DFT results

Task: estimate the GW (G0W0@r²SCAN) result for alpha-vanadia.
Answer: calculated energy gap 3.5 eV
In experiments on it, the optical gap is 2.3 eV (orthorhombic layered (Pmmn), single crystal, 300 K, transmission EELS).

Task: estimate the r²SCAN+rVV10 result for Pb3Y8Bi5Te24 (Cm).
Answer: calculated energy gap 0.0 eV

Q: What does DFT-HSE06 give for NaH3N4O12 (R3, rhombohedral)?
A: The calculated energy gap is 5.3 eV.

Q: What does DFT-HSE06 give for CuInTiS4 (P4122)?
A: The calculated energy gap is 1.0 eV.

Q: What does DFT-HSE06 give for BiS3Cl3 (P-3, trigonal)?
A: The calculated energy gap is 2.7 eV.

Task: estimate the optB86b-vdW result for Nb4C2SeCl2 (R3m).
Answer: calculated energy gap 0.0 eV

Task: estimate the DFT-HSE06 result for CdCu8Mg7P8 (Pm, monoclinic).
Answer: calculated energy gap 0.3 eV

Task: estimate the DFT-HSE06 result for LuLa2LiSi2O8F2 (P21, monoclinic).
Answer: calculated energy gap 6.6 eV

Q: What does DFT-HSE06 give for triclinic bismuth orthotantalate?
A: The calculated energy gap is 4.1 eV.
As measured, it has a band gap of 3.06 eV (powder, UV-vis diffuse reflectance).

Task: estimate the HSE06 with spin-orbit coupling result for Cu2MgTe2 (P-3m1).
Answer: calculated energy gap 0.8 eV

Task: estimate the HSE06+D3 result for W4HN71 (P1, triclinic).
Answer: calculated energy gap 2.6 eV

Task: estimate the DFT-HSE06 result for HgAg2SiS4 (Pc, monoclinic).
Answer: calculated energy gap 2.0 eV

Q: What does DFT-HSE06 give for V4Li3NaO12 (C2, monoclinic)?
A: The calculated energy gap is 4.7 eV.

Q: What does DFT-HSE06 give for BaZn3(NH2)3ClF4 (P1)?
A: The calculated energy gap is 5.2 eV.

Q: What does DFT-HSE06 give for LiMg14InSeS15 (P2/m)?
A: The calculated energy gap is 2.8 eV.

Task: estimate the DD-r²SCANH with spin-orbit coupling result for Li3YB2N4 (P-3m1).
Answer: calculated energy gap 5.1 eV